[PET-OMat-S (machine-learned potential)] CdP2 (space group Pna21): volume = 24.0 Å^3/atom; vs observed: volume = 23.07 Å³/atom (diffraction)
[PBE] rock-salt CsH (space group Fm-3m): calculated E_g = 2.35 eV; vs observed: band gap = 4.4 eV (at zero pressure)
[PBE] rock-salt InN (space group Fm-3m): D_calc = 8.259 g/cc, mean NN distance = 2.348 Å, a = 4.697 Å, mean bond length between the In site and its 6 nearest neighbours = 2.348 Å; vs observed: InN (wurtzite, P63mc): density = 6.88 g/cm³ (300 K)
[PBE] zinc-blende ZnTe, biaxially strained by -1% in the (001) plane (remark: doubtful): static dielectric constant κ = 11.9; vs observed: unstrained ZnTe (cubic, F-43m): static permittivity = 9.7 (298 K)
[PBEsol] TaPbSe2 (space group P-6m2), at p = 4 GPa: (V − V_0)/V_0 = -5.025 %
[HSE06@PBE] KSbS2 (space group C2/c), sheared by +3.38% between the [001] and [010] axes: calculated E_g = 2.28 eV; vs observed: unstrained KSbS2 (C2/c): band gap = 1.67 eV (polycrystal, 300 K, database entry flagged as not calculated)
[r2SCAN] Li2SnF6 (space group P-31m), -0.5% uniaxial deformation along [11-20]: calculated E_g = 6.33 eV
[rev-vdW-DF2] CdCl2-type CoCl2 (space group R-3m) (remark: without LO-TO splitting): ω_max(Γ) = 256 cm-1
[HSE06@PBE] orthorhombic MgGeN2 (space group Pna2_1), biaxially strained by +2% in the (100) plane: calculated minimum vertical band gap = 4.053 eV; vs observed: MgGeN2 (Pna21): band gap = 4.28 eV (film, optical transmittance)
[r2SCAN+rVV10] Mn3Te4 (space group R-3m): magnetization M = 1.04 μB/atom
[PBE+D3(BJ)-ATM] A-type Y2O3: lowest optical-branch frequency at the BZ center (negative for an imaginary mode) = 136.7 cm-1, mean high-frequency relative permittivity = 4.433, directionally averaged long-wavelength refractive index = 2.106, linear birefringence (e-ray index minus o-ray index) = -0.047; vs observed: Y2O3 (Ia-3): electronic permittivity = 3.64, refractive index = 1.92 (mean index)
[HSE06@PBE] ordered Hf0.75Zr0.25O2 (space group P-42m), biaxially strained by +1% in the (001) plane: calculated minimum vertical band gap = 6.309 eV
[AM05] Hf2V (space group P-3m1), at p = 1 GPa: DOS within ~0.2 eV of E_F = 1.044 states/eV per atom
[PBE] cubic BaSnO3 (space group Pm-3m): m_e* = 0.17 mₑ; vs observed: BaSnO3 (cubic perovskite, Pm-3m): electron mass = 0.36 m_e (film, 7.6e+20 carriers per cm³, heavily n-type doped, nonparabolic band)
[PBEsol] Ag3Cu4Al3 (space group P3m1) (remark: doubtful): DOS within ~0.2 eV of E_F = 0.215 states/eV per atom
[PBE] CuHfN2 (space group P3m1), -4.5% uniaxial deformation along [0001]: DOS within ~0.2 eV of E_F = 0.864 states/eV per atom, Fermi-surface average of v_F = 2.530 10⁵ m/s, energy difference ΔE with respect to the unstrained lattice = 21.87 meV per atom, uniaxial stress σ (positive in tension) = -12.54 GPa
[r2SCAN] ordered YSc1.5Al0.5N3 (space group C2/m), at p = 15 GPa: calculated E_g = 0.44 eV
[r2SCAN] Ge4S3Se5 (space group C2): direction-averaged hole mass m_h (harmonic mean) = 1.665 mₑ
[PBE+rVV10L] Pb2SnTiO6 (space group P4/mmm): volume = 13.1 Å^3/atom
[PBEsol] Si2N2O (space group Imm2): Debye temperature derived from elastic moduli = 803.4 K
[PBE+D3(BJ)] VSn3S8 (space group P2/m), -0.8% uniaxial strain along [010]: a = 6.312 Å, unit-cell parameter b = 3.539 Å, lattice parameter c = 11.29 Å, D_calc = 4.371 g/cc, mean NN distance = 2.486 Å, minimum first-shell distance around S = 2.366 Å
[PBE] CoPd3Si4 (space group Pm): N(E_F) = 0.267 states/eV per atom
[r2SCAN] HfCoNiSi2 (space group Cmme): volume = 13.2 Å^3/atom
[PET-OMat-S (machine-learned potential)] fcc Fe (space group Fm-3m) (remark: not the ground state): Debye temperature derived from elastic moduli = 499.1 K; vs observed: Fe (Im-3m): Debye temperature = 453 K (calorimetric, fitted to heat capacity curve)